DFT results

SiO2 (Pna21) by HSE06@PBE → calculated smallest direct gap 7.563 eV; vs experiment: SiO2 (P42/mnm): optical gap = 8.75 eV (single crystal, 290 K, optical absorption threshold)
CdCl2 (R-3m), sheet, 2 layers by PBE+D3(BJ) → cleavage energy 0.20 J/m2
ordered Cs0.25Rb1.75O (P-43m) by DFT-PBEsol → formation energy -0.99 eV/atom
ordered In0.5Al0.5As0.5Sb0.5 (Pmm2), neutral vacant Sb site, 32 atoms per supercell by DFT-PBE → mean outward shift of the defect site's first shell of neighbours -0.251 Å, largest shift of a host atom 0.647 Å
CoNiSi4 (P4/mmm) by SevenNet-0 (machine-learned potential) → volume 13.1 Å³/atom
beta-silicon nitride (P6_3/m), (0001) surface, thickness t = 7.3 Å by PBE+D3(BJ) (remark: doubtful: it includes the strain energy of another functional's geometry) → surface energy 3.09 J/m2; vs experiment: Si3N4 (phase not stated): mean surface energy = 1.8 J/m² (clean powder surface)
ordered NaTa0.5Nb0.5O3 (R3), neutral vacant Nb site, 40 atoms per supercell by DFT-r2SCAN → calculated widest gap near the Fermi level 2.513 eV, calculated gap between filled and empty levels 0.531 eV
ordered LiCd0.5Zn0.5F3 (R3), Pb dopant on a Li site (3-fold site), 1 of 8 replaced by PET-OMAD-S (machine-learned potential) → substitution energy 3.60 eV
GaAl4As5 (R3m), (11-20) surface, 6.1 Å film by DFT (LDA) → electron affinity 5.04 eV
yttrium platinum antimonide (YPtSb) (F-43m) by DFT-r2SCAN → lattice constant a 6.585 Å; vs experiment: a = 6.532 Å (powder)
tungsten phosphide (WP) (P6_3mc), (10-10) surface, thickness t = 10.4 Å by WC (remark: doubtful: it includes the strain energy of another functional's geometry) → surface energy 0.07 J/m2
hexagonal lanthanum(III) chloride, (0001) surface, thickness t = 6.6 Å by PW91 → calculated smallest direct gap 3.569 eV; vs experiment: bulk LaCl3 (P63/m): optical gap = 6.53 eV (10 K, luminescence excitation spectrum)
lithium orthoantimonate (Li3SbO4) (I4/mmm), (100) surface, thickness t = 8.3 Å by DFT-PBEsol → mean distance to the nearest neighbour 1.977 Å, distance between the film's outermost nuclei 6.855 Å, shortest distance between two atoms 1.886 Å
4H-gallium(II) selenide, freestanding sheet, 4 monolayers by GLLB-SC → hole mass (harmonic mean over directions) 3.163 m_e
CdSnSb2 (R3m), Bi substituting for Sn, 1 in 7 by DFT (LDA) → density of states within about 0.4 eV of the Fermi level 0.267 states/eV per atom
cubic SrF2 (Fm-3m), Na substituting for Sr, 1 in 8 by DFT-r2SCAN → lattice constant a 5.779 Å, mean distance from the doped site to its 8 nearest neighbours 2.518 Å, change in volume per atom -0.893 %
VWCN (R3m), (11-20) surface, 6.0 Å film by DFT-PBE → work function 4.36 eV
CsCl-type InPd, (110) surface, thickness t = 11.5 Å by optB86b-vdW → density of states within about 0.2 eV of the Fermi level 0.433 states/eV per atom
AgIn3Ni (P3m1), (11-20) surface, thickness t = 4.6 Å by r2SCAN+rVV10 (remark: doubtful: it includes the strain energy of another functional's geometry) → surface energy 0.91 J/m2
Sb2Se2Te (R-3m) by PBE0@PBE → calculated smallest direct gap 0.851 eV
ordered CuAl0.5Ga0.5O2 (P-3m1), Zn dopant on a Cu site, 1 of 8 replaced by DFT-HSE06 (remark: doubtful) → net spin moment of the cell 0.998 μB
MgCo6Si5Ge (P-6m2) by DFT-PBEsol → formation energy -0.51 eV/atom
HfLi2O6W (R3), neutral Li self-interstitial, 40 atoms per supercell by r2SCAN+rVV10 (remark: doubtful) → net spin moment of the cell 0.131 μB, largest spin moment on one atom 0.050 μB
tungsten (W), (111) surface, thickness t = 5.5 Å by MACE-MPA-0 (machine-learned potential) → surface energy 3.84 J/m2; vs experiment: W (Im-3m): mean surface energy = 2.8 J/m² (solid-vapor surface)